First-principles data

Task: estimate the r²SCAN result for a neutral vacancy on the zinc sublattice (VZn) in wurtzite-stannite Cu2ZnGeS4 [Pmn2_1].
Answer: change in total supercell magnetisation on introducing a vacancy 0.00 μB

Task: estimate the r2SCAN+U, scaled to measurement result for SrCdB8O14 [Pm].
Answer: Mn²⁺ luminescence energy from r2SCAN+U 2.34 eV

Task: estimate the r²SCAN result for Cs2UO4 [I4/mmm].
Answer: volumetric mass density 6.50 g cm⁻³, formation energy with respect to competing phases -98 meV/atom and cohesive energy (E_coh) 5.44 eV per atom
When it is measured, the density is 6.6 g/cm³ (tetragonal, 298 K).

Q: What does LDA give for the (100) surface of Na3SbS4 [C2]?
A: The E_surf is 0.30 J/m2.

Q: What does r2SCAN+rVV10 give for CaMgTe2 [Fd-3m]?
A: The B_0 is 46 GPa.

Task: estimate the RPBE result for Fe2TiAl [Fm-3m] (compare: mixture).
Answer: V_0 (RPBE) 12.66 Å³/atom, ΔE_f (RPBE) -0.410 eV per atom and largest atomic magnetic moment calculated with the RPBE functional 0.66 μB

Task: estimate the the study of adsorption in HSE06 (starting from r2SCAN's structures) result for a Ni6Pd5Ge6(001) slab [Cmm2] (remark: on one of two sides that nearly tie).
Answer: adsorption energy E_ads of CO calculated with the HSE06 hybrid functional -0.85 eV

Q: What does r²SCAN give for CsTa10Nb4W12S4 [P4/mmm]?
A: The B_0 is 121 GPa.

Q: What does r²SCAN give for NaGaSe2 [I4/mcm]?
A: The E_form is -1.00 eV per atom.

Task: estimate the r2SCAN+U result for Cu7HgW8O32 [C2].
Answer: volumetric mass density 8.12 g cm⁻³ and formation energy with respect to competing phases 20 meV/atom

Task: estimate the r²SCAN result for a Ba15GdMgSc15O40(010) slab [P1].
Answer: E_surf 0.99 J/m2

Task: estimate the PET-MAD, in a cluster expansion on structures that the potential relaxed and DFT didn't result for Si2ON2 [Ima2] (pair: N O) (remark: or higher).
Answer: critical temperature for disordering predicted by a machine-learned interatomic potential's cluster expansion 4000 K and temperature at which the structure becomes fully disordered in a cluster expansion trained on machine-learning potential energies 4000 K

Q: What does r²SCAN give for TiTa3Os4Ir4Zn3Al [P-43m]?
A: The volume is 14.6 Å³/atom.

Task: estimate the r2SCAN+rVV10 result for a neutral S vacancy in Hg2Cd3SeS4 [I-4m2] (S-rich).
Answer: E_form 1.75 eV

Task: estimate the HSE06 result for Re2Si3 [I4/mmm].
Answer: theoretical VBM–CBM gap 0.00 eV

Q: What does RPBE give for an Y15Ga3TeS11(11-3) slab [P1]?
A: The RPBE E_ads(NH3, molecular) is -0.74 eV.

Task: estimate the RPBE result for a MoNi20Zn2B6(111) slab [Fm-3m].
Answer: RPBE E_ads(H2, molecular) -0.37 eV

Q: What does HSE06 give for half-Heusler TiPtGe [F-43m]?
A: The theoretical minimum direct band gap is 2.55 eV.

Task: estimate the HSE06 result for MgTa2O6 [Pbcn].
Answer: theoretical VBM–CBM gap 5.79 eV
As measured, MgTa2O6 (P42/mnm) has a band gap of 4.28 eV (absorption edge in optical transmission).

Q: What does r²SCAN give for Li2Ni31O32 [R-3m]?
A: The E_form is -1.18 eV per atom.

Q: What does r2SCANh give for Ti4Sn14IrAsO40 [P-1]?
A: The theoretical VBM–CBM gap is 1.92 eV.

Task: estimate the HSE06 result for Ba2In2O5 [Ima2].
Answer: theoretical VBM–CBM gap 2.19 eV
Experiment gives it an optical gap of 2.94 eV (at an unstated temperature, by diffuse reflectance spectroscopy, on a polycrystal).

Q: What does r²SCAN give for a L12 LaPb3(221) slab?
A: The work function Φ is 3.50 eV.

Task: estimate the r²SCAN result for Pd6Hg2Sb [Cmmm].
Answer: net magnetization 0.00 Bohr magnetons per atom

Task: estimate the HSE06 result for Sc3GaO6 [Ia-3].
Answer: E_form -3.25 eV per atom

Task: estimate the HSE06 result for Sc2GeO5 [Pnnm].
Answer: net magnetization 0.00 Bohr magnetons per atom

Q: What does r2SCANh give for Zn16Sn7TeO32 [C2/m]?
A: The E_form is -1.66 eV per atom.

Task: estimate the HSE06 result for InGa2O3N [R3m].
Answer: net magnetization 0.00 Bohr magnetons per atom

Q: What does r²SCAN give for HfTiC2 [P4/mmm]?
A: The volumetric mass density is 9.11 g cm⁻³, the formation energy with respect to competing phases is 66 meV/atom, the cohesive energy (E_coh) is 7.54 eV per atom and the density of states at the Fermi level is 0.12 per eV per atom.

Q: What does G0W0@r2SCAN give for LiMg2InO4 [I4/mmm]?
A: The theoretical difference between the direct and fundamental G0W0 band gaps without excitonic effects is 0.78 eV.

Q: What does r²SCAN give for Ca5LaGe3 [Imm2]?
A: The net magnetization is 0.03 Bohr magnetons per atom.

Task: estimate the r²SCAN result for Sb2SiO5 [Cmc2_1].
Answer: net magnetization 0.00 Bohr magnetons per atom